Calculated properties

Q: What does r2SCAN give for Y3Ni3Si (Cmcm)?
A: The formation energy is -0.56 eV/atom.

Task: estimate the r2SCANh result for Al7HfTa16O48 (Fmmm).
Answer: formation energy -3.09 eV/atom

Q: What does r2SCAN+rVV10 give for hexagonal NiSe (P63/mmc) (no spin)?
A: The formation energy is -0.28 eV/atom.
In experiments on NiSe (phase not stated), the formation enthalpy is -74.9 kJ/mol (298 K).

Q: What does r2SCAN+U give for CaNiO3 (P6_3/mmc)?
A: The formation energy is -1.77 eV/atom.

Task: estimate the r2SCAN result for ScAsO3 (R3m).
Answer: formation energy -2.53 eV/atom

Q: What does r2SCAN+rVV10 give for Cs6SI4 (R-3c)?
A: The formation energy is -1.62 eV/atom.

Q: What does r2SCAN give for CsBiF6 (R-3)?
A: The formation energy is -2.41 eV/atom.

Q: What does r2SCAN+rVV10 give for NaBaCa (Imma)?
A: The formation energy is 0.02 eV/atom.

Task: estimate the r2SCAN+rVV10 result for NaC3ON3 (Pbca).
Answer: formation energy 0.03 eV/atom

Task: estimate the HSE06 result for K2SnO3 (Pnma).
Answer: formation energy -1.61 eV/atom

Task: estimate the r2SCAN result for Th2Mn12P7 (P-6).
Answer: formation energy -0.72 eV/atom

Task: estimate the r2SCAN result for Gd3Ru2In4 (P-6).
Answer: formation energy -0.48 eV/atom

Task: estimate the r2SCAN result for GdCu4In (F-43m).
Answer: formation energy -0.28 eV/atom

Task: estimate the r2SCAN result for CeGa2 (P6/mmm).
Answer: formation energy -0.72 eV/atom
In the lab, it shows a formation enthalpy of -213.3 kJ/mol (high-temperature direct synthesis calorimetry).

Task: estimate the r2SCAN result for Ag2In2Se3S (C2).
Answer: formation energy -0.55 eV/atom

Task: estimate the B3LYP result for Zn16O15S (Cm).
Answer: formation energy -1.60 eV/atom

Task: estimate the r2SCAN result for Zr3Co8Cu (R3m).
Answer: formation energy -0.17 eV/atom

Q: What does r2SCAN give for Cu2InAlS4 (I-4)?
A: The formation energy is -0.80 eV/atom.

Q: What does r2SCAN give for CeCo2As2 (I4/mmm)?
A: The formation energy is -0.74 eV/atom.

Q: What does r2SCAN give for Hf2CS MAX phase (P63/mmc)?
A: The formation energy is -1.49 eV/atom.

Q: What does r2SCANh give for Bi16Mg7ScO48 (Fmmm)?
A: The formation energy is -1.40 eV/atom.

Task: estimate the r2SCAN+rVV10 result for Ta3Sb5O15 (Pnc2).
Answer: formation energy -2.18 eV/atom

Q: What does HSE06 give for Zn2SeS (P-4m2)?
A: The formation energy is -0.91 eV/atom.

Task: estimate the r2SCAN result for Hf2CuAl3 (R-3m).
Answer: formation energy -0.51 eV/atom

Q: What does r2SCAN give for NiCd (Fd-3m)?
A: The formation energy is -0.01 eV/atom.

Task: estimate the r2SCAN+rVV10 result for CClF3 (Cmc2_1).
Answer: formation energy -1.59 eV/atom

Q: What does r2SCAN give for K (Im-3m)?
A: The formation energy is 0.00 eV/atom.

Task: estimate the r2SCAN+rVV10 result for Cu5S4 (I-42m).
Answer: formation energy -0.27 eV/atom

Q: What does r2SCAN give for Ta8Mo (I4/mmm)?
A: The formation energy is -0.04 eV/atom.

Task: estimate the HSE06 result for Na3Sr3GaSb4 (P63mc).
Answer: formation energy -0.85 eV/atom

Q: What does r2SCAN give for La2Ni3Ge (P-6m2)?
A: The formation energy is -0.50 eV/atom.

Q: What does r2SCAN give for Rb2TiTeO6 (Fm-3m)?
A: The formation energy is -1.97 eV/atom.